1. VMn [Pm-3m]: MS2 atomic volume 11.6 Å³ per atom [experiment: volume = 12.19 Å³/atom (diffraction)]
2. Ge7Si3 [R3m]: GFN1-xTB (tight binding) atomic volume 23.6 Å³ per atom